trigonal GaInAs2 (space group P3m1) (1:1 superlattice) was studied in DFT (PBEsol), where its volume per atom equals 25.4 Å³ per atom.
Within DFT-LDA, AlB2-type HfB2 (space group P6/mmm) is found to have a volume per atom of 9.5 Å³ per atom. When it is measured, the volume is 9.90 Å³/atom (diffraction).
Within DFT (PBEsol), triclinic HfZr2GeO8 (space group P-1) (2:2 superlattice) is found to have a volume per atom of 10.9 Å³ per atom.
Within EAM (force field), hcp Ag is found to have a volume per atom of 17.2 Å³ per atom. In experiments on Ag (P63/mmc), the volume is 17.81 Å³/atom (diffraction).
Within DFT (PBEsol), orthorhombic AuHgCuLa (space group Amm2) (1:1 superlattice) is found to have a volume per atom of 21.7 Å³ per atom.
monoclinic Zn2Mg2SSe3 (space group Cm) was studied in hybrid DFT (HSE06), where its volume per atom equals 23.8 Å³ per atom.
orthorhombic GaAlPt2NiTi (space group Pmm2) (2:2 superlattice) was studied in DFT (PBEsol), where its volume per atom equals 14.0 Å³ per atom.
Within DFT (r2SCAN), tetragonal HfCo2SiGe (space group I4mm) (3:3 superlattice) is found to have a volume per atom of 13.6 Å³ per atom.
monoclinic CoVSiGe (space group P2_1/m) (2:2 superlattice) was studied in hybrid DFT (HSE06), where its volume per atom equals 12.6 Å³ per atom.
tetragonal RhZnTi4 (space group P4/nmm) (2:2 superlattice) was studied in DFT (r2SCAN), where its volume per atom equals 15.7 Å³ per atom.
trigonal Ga2In2N3As (space group P3m1) was studied in DFT (r2SCAN), where its volume per atom equals 16.1 Å³ per atom.
Within SevenNet-l3i5 (machine-learned potential), VPdAu (space group Pmmn) (2 + 2 superlattice) is found to have a volume per atom of 15.5 Å³ per atom.
AgAlGaS3Br (space group Cm) (1 + 1 superlattice) was studied in DFT (r2SCAN), where its volume per atom equals 23.8 Å³ per atom.
trigonal Cu3YP2 (space group P-3m1) was studied in SCAN+rVV10, where its volume per atom equals 14.6 Å³ per atom.
Within MACE-MPA-0 (machine-learned potential), rutile GeO2 is found to have a volume per atom of 9.7 Å³ per atom. As measured, GeO2 (P42/mnm) has a volume of 9.20 Å³/atom (diffraction).
Within DFT (r2SCAN), cubic AlZr3B (space group Pm-3m) is found to have a volume per atom of 19.6 Å³ per atom.
rhombohedral Sn2Cr3V3 (space group R32) (1:1 superlattice) was studied in SevenNet-0 (machine-learned potential), where its volume per atom equals 14.3 Å³ per atom.
Pd6SeS (space group C2/m) (2 + 2 superlattice) was studied in DFT (PBEsol), where its volume per atom equals 15.5 Å³ per atom.
MgCdAt4 (space group P2221) (2 + 2 superlattice) was studied in PET-MAD-S 1.6 (machine-learned potential) (remark: doubtful: it relaxed to a cell whose proportions differ from the given one's by over 8%), where its volume per atom equals 44.2 Å³ per atom.
Within SevenNet-l3i5 (machine-learned potential), trigonal Co2TiAsP (space group P-3m1) (2:2 superlattice) is found to have a volume per atom of 14.0 Å³ per atom.
hexagonal RuMoSi (space group P-6m2) was studied in PET-OMat-S (machine-learned potential), where its volume per atom equals 14.1 Å³ per atom.
Within DFT (r2SCAN), hexagonal SnTi2P (space group P6_3/mmc) is found to have a volume per atom of 18.0 Å³ per atom.
Within DFT (PBEsol), YLuTa2N4 (space group P-3m1) (3 + 3 superlattice) is found to have a volume per atom of 11.6 Å³ per atom.
rhombohedral Sc4CdMgO2 (space group R-3m) (1:1 superlattice) was studied in DFT (PBEsol), where its volume per atom equals 16.5 Å³ per atom.